formula & space group & case & theory & remark & result & experiment \\
\hline
CuAgZr & P$\bar{6}$m2, no. 187 & - & AM05+SOC & - & theoretical E$_{g}$ 0.0 eV & - \\
WMnBaO$_{6}$ & P312, no. 149 & uniaxial strain ε = -1% along [11$\bar{2}$0] & r2SCAN & without LO-TO splitting & ω$_{max}$(Γ) 803 1/cm & - \\
SnAuPd & I4mm, no. 107 & - & r2SCAN & - & DOS near E$_{F}$ (about ±0.2 eV) 0.342 states/eV per atom; Drude plasma energy ħω_p averaged over directions 7.292 eV; ħω_p,ab 7.447 eV; free-carrier plasma energy in the c direction 6.972 eV; product of resistivity and electron mean free path, averaged over directions 9.736 10⁻¹⁶ Ω m²; ρλ figure of merit for basal-plane transport 9.155 10⁻¹⁶ Ω m² & - \\
NiRh$_{3}$Ca$_{2}$ & R$\bar{3}$m, no. 166 & uniaxial strain ε = -1% along [1$\bar{1}$00] & PET-OMat-S (machine-learned potential) & - & E$_{strained}$ − E$_{unstrained}$ 0.845 meV atom⁻¹; tension-positive uniaxial stress -1.563 GPa & - \\
TaB$_{2}$F$_{8}$ & C2/m, no. 12 & same cell size and shape as VB$_{2}$F$_{8}$ & r2SCAN+D3(BJ) & - & wavenumber of the lowest-lying optical phonon at the Brillouin zone centre (negative if imaginary) 75.50 1/cm & - \\
alpha-cristobalite GeO$_{2}$ & - & - & r2SCAN & - & static ε$_{r}$ 5 & GeO2 (P42/mnm): static permittivity = 14.5 (single crystal, in the basal plane, infrared reflectance) \\
Sb$_{2}$O$_{3}$ & P2$_{1}$/c, no. 14 & ε$_{biax}$ = -2.4% in the (010) plane & r2SCAN+D3(BJ) & doubtful: it relaxed to a cell whose proportions differ from the given one's by over 8% & wavenumber of the lowest-lying optical phonon at the Brillouin zone centre (negative if imaginary) 17.76 1/cm & - \\
Pd3Se2 & R32 & - & HSE06 & - & average volume per atom 19 Å3/atom & - \\
PtRh$_{2}$V & P4/mmm, no. 123 & - & r2SCAN & - & average volume per atom 14 Å3/atom & - \\
H$_{6}$O$_{2}$ICl & R3m, no. 160 & - & vdW-DF-C09 & doubtful: it relaxed to a cell whose proportions differ from the given one's by over 8% & electron effective mass 0.35 m0 & - \\
TlRbO & R3m, no. 160 & - & MACE-MPA-0 (machine-learned potential) & - & incompressibility 26 GPa & - \\
8H-SiC & - & ε$_{biax}$ = +0.5% in the (0001) plane & HSE06+BSE & - & refractive index at λ = 589 nm from the Bethe–Salpeter equation 2.731 & unstrained SiC (phase not stated): refractive index = 2.654 \\
PdNiMnSe$_{6}$ & P312, no. 149 & - & r2SCAN+rVV10 & not the ground state & theoretical E$_{g}$ 0.0 eV & - \\
BaSiF$_{6}$ & R$\bar{3}$m, no. 166 & - & HSE06+BSE & - & ground-state direct-exciton binding energy 1.637 eV; refractive index at λ = 589 nm from the Bethe–Salpeter equation 1.517 & - \\
MoCr$_{3}$W$_{2}$ & Amm2, no. 38 & - & MS1 & - & formation energy per atom 0.2 eV/atom & - \\
NbCaNO$_{2}$ & I4cm, no. 108 & - & PBEsol & - & formation energy per atom -2.3 eV/atom & - \\
Cu$_{3}$PtTa$_{2}$ & R$\bar{3}$m, no. 166 & - & PBEsol & - & average volume per atom 14 Å3/atom & - \\
Hg$_{3}$Sb$_{2}$I$_{2}$ & P$\bar{1}$, no. 2 & - & rVV10 & doubtful: it relaxed to a cell whose proportions differ from the given one's by over 8% & formation energy per atom -0.2 eV/atom & - \\
AlPt$_{2}$TiCa & I$\bar{4}$m2, no. 119 & - & WC & - & DOS near E$_{F}$ (about ±0.2 eV) 0.896 states/eV per atom & - \\
CaPb$_{2}$S$_{3}$ & P$\bar{3}$m1, no. 164 & - & PET-OMat-S (machine-learned potential) & - & formation energy per atom -1.1 eV/atom & - \\
rock-salt SnTe & - & uniaxial strain ε = +1% along [110] & BLYP & - & E$_{strained}$ − E$_{unstrained}$ 0.531 meV atom⁻¹; tension-positive uniaxial stress 0.474 GPa & - \\
AuAg$_{3}$TeSe & R3, no. 146 & ε$_{biax}$ = -1.6% in the (0001) plane & PBEsol & - & wavenumber of the lowest-lying optical phonon at the Brillouin zone centre (negative if imaginary) 54.13 1/cm & - \\
Cu$_{2}$SrTe$_{2}$ & P$\bar{3}$m1, no. 164 & - & SevenNet-l3i5 (machine-learned potential) & doubtful: the cell is unstable against strain in DFT & elastic modulus C$_{11}$ 86.74 GPa; elastic modulus C$_{12}$ 38.09 GPa; elastic modulus C$_{13}$ 29.82 GPa; elastic modulus C$_{33}$ 69.63 GPa; elastic modulus C$_{44}$ -10.39 GPa & - \\
Fe$_{8}$SbAs$_{2}$P & Imm2, no. 44 & - & PBEsol & - & incompressibility 157 GPa & - \\